Simulation summary

When tetragonal Sn4MgSe5 in I4/m, no. 87 is calculated with LAK (remark: doubtful), the mean electron effective mass is 0.33 m_e.

We ran DFT (LDA) on alpha-WO3 in P4/ncc, no. 130 (remark: doubtful: the cell's symmetry or starting geometry may have kept it from a lower structure) and found that its hole mass (harmonic mean over directions) is 1.604 m_e.

When L12 Sn3U is calculated with DFT-r2SCAN (remark: not the ground state; doubtful), the largest spin moment on one atom is 2.464 μB, the Poisson's ratio (Hill average) is 0.288, the longitudinal speed of sound in a polycrystal is 3.243 km/s, the transverse speed of sound in a polycrystal is 1.770 km/s and the elastic Debye temperature is 199.5 K. When it is measured, the Debye temperature is 196 K (Cu3Au type, calorimetric, specific heat).

When monoclinic Y5O7 in C2/m, no. 12 (under uniaxial strain of +3% in the [010] direction) is calculated with r²SCAN+SOC, the density of states within about 0.4 eV of the Fermi level is 0.154 states/eV per atom.

We ran WC on Rb2TlAuH6 in Fm-3m and found that its bulk modulus is 26 GPa.

We ran GW (G₀W₀@r²SCAN) on hexagonal Ga2TeSe in P-6m2, no. 187 and found that its calculated band gap is 1.51 eV. In experiments on GaTe0.5Se0.5 (alloy, monoclinic, C2/m), the band gap is 1.8 eV (nanostructure, photoluminescence).

We ran DFT-PBEsol on CaNiSn in P4/nmm (remark: without LO-TO splitting) and found that its highest zone-center phonon frequency is 205 cm-1.

We ran DFT-PBEsol on tetragonal Co2YBaO5 in P4/mmm, no. 123 (treated as non-magnetic) and found that its volume is 11.6 Å³/atom. When Co2YBaO5 (P4/mmm) is measured, the volume is 12.61 Å³/atom (diffraction).

When rhombohedral MoY3S6 in R-3, no. 148 is calculated with DFT-PBEsol (remark: not the ground state; doubtful: the cells may be in different spin or electronic states, so their differences needn't come from the stated change), the density of states within about 0.4 eV of the Fermi level is 0.347 states/eV per atom.

When monoclinic NaLi2Ba3SbBi2 in Cm, no. 8 is calculated with DFT-HSE06, the calculated band gap is 1.17 eV.

We ran LAK on tetragonal MnHf2 in I4/mmm, no. 139 and found that its volume is 18.8 Å³/atom.

When rhombohedral W4NbS9Te in R3m, no. 160 is calculated with r²SCAN+D3(BJ), the density is 7.345 g/cm³, the mean distance to the nearest neighbour is 2.441 Å, the lattice constant a is 3.235 Å, the lattice constant c is 93.11 Å and the mean distance from the Nb site to its 6 nearest neighbours is 2.448 Å.

When tetragonal C24H20Si in P-421c, no. 114 ((110) biaxial strain, ε = +0.5%) is calculated with rVV10 (remark: doubtful: the cell isn't fully relaxed), the volume is 9.6 Å³/atom. Measurements on unstrained C24H20Si (P-421c) find a volume of 10.29 Å³/atom (293 K, diffraction).

When hexagonal Ni7Ge in P-6m2, no. 187 is calculated with DFT-r2SCAN, the density of states within about 0.2 eV of the Fermi level is 1.238 states/eV per atom, the spin polarisation near the Fermi level is -70.24 % and the largest spin moment on one atom is 0.791 μB.

When monoclinic C10H24N2O4 in C2/m, no. 12 is calculated with HLE16 (remark: doubtful), the hole mass (harmonic mean over directions) is 6.478 m_e.

We ran DFT-r2SCAN on monoclinic ZnCuP2O7 in C2/c, no. 15 and found that its hole mass (harmonic mean over directions) is 1.950 m_e, its largest spin moment on one atom is 0.727 μB and its energy relative to the C2 order is -1.580 meV/atom.

When HfTaSnS6 in Cm is calculated with r²SCAN+D3(BJ), the density of states within about 0.2 eV of the Fermi level is 0.231 states/eV per atom.

We ran MACE-MPA-0 (machine-learned potential) on tetragonal ZnAu3Sc4 in P4/mmm, no. 123 and found that its lowest optical phonon at the zone centre (negative if imaginary) is 45.21 cm⁻¹.

When monoclinic BiSbSe3 in Cc, no. 9 is calculated with DFT-PBEsol (remark: doubtful: the gap is so narrow that the bands may be inverted), the hole mass (harmonic mean over directions) is 0.512 m_e.

When BaCaMg4As4 in Cmmm is calculated with DFT-PBEsol, the median energy of the optical transitions is 3.119 eV.

When Ta2O5 in Pbam is calculated with DFT-PBEsol, the volume is 17.4 Å³/atom. When Ta2O5 (Pmmm) is measured, the volume is 12.73 Å³/atom (diffraction).

When monoclinic IrAg2SrF8 in P2/m, no. 10 is calculated with DFT-PBEsol, the net magnetic moment is 0.08 μB/atom.

We ran DD-PBE0+SOC on C5F2BrI2N in P21/c and found that its calculated band gap is 4.89 eV.

We ran OFR2 on orthorhombic PbTi5 in Cmmm, no. 65 and found that its density of states within about 0.2 eV of the Fermi level is 1.200 states/eV per atom.